Simulation summary

Compound	Symmetry	System	Functional	Remark	Result	experimental value
Ca3GeO	Imma	neutral O vacancy, 30-atom cell	HSE06@PBE	-	calculated widest gap near the Fermi level 0.849 eV; calculated gap between filled and empty levels 0.849 eV	undoped Ca3GeO (Imma): band gap 0.8 eV (powder, diffuse reflectance)
InGaS2	P63mc	Si substituting for Ga, under +1.5% of biaxial strain in the (0001) plane, 12.5% Si	DFT-LDA	-	calculated widest gap near the Fermi level 0.284 eV; calculated gap between filled and empty levels 0.000 eV	-
InGa2N3	P63mc	-	DFT (PBEsol)	-	calculated widest gap near the Fermi level 0.589 eV; calculated gap between filled and empty levels 0.589 eV	-
InAlSeTe	P3m1	Sb substituting for Se (next to 3 Al), 12.5% Sb	DFT-LDA	-	calculated widest gap near the Fermi level 0.445 eV; calculated gap between filled and empty levels 0.000 eV	-
Na3BiO4	P2/c	neutral Bi vacancy, 32-atom cell	HSE06+D3(BJ)	doubtful	calculated widest gap near the Fermi level 0.776 eV	undoped Na3BiO4 (monoclinic, P2/c): band gap 2.61 eV (powder)
Mg2Zn3O5	R3m	-	HSE06@PBE	-	calculated widest gap near the Fermi level 3.064 eV; calculated gap between filled and empty levels 3.064 eV	Zn0.6Mg0.4O (alloy, wurtzite, P63mc): optical gap 4.35 eV (film, 298 K, direct-gap plot, excitonic edge, barrier layer, optical transmittance)
Si2N2O	Cmc21	-	DFT (PBEsol)	-	calculated widest gap near the Fermi level 4.939 eV; calculated gap between filled and empty levels 4.939 eV	-
Hf4ZrS10	-	As substituting for S (site 3 of 3) in a sheet, 5% As	DFT (PBE)	-	calculated widest gap near the Fermi level 0.740 eV; calculated gap between filled and empty levels 0.000 eV	-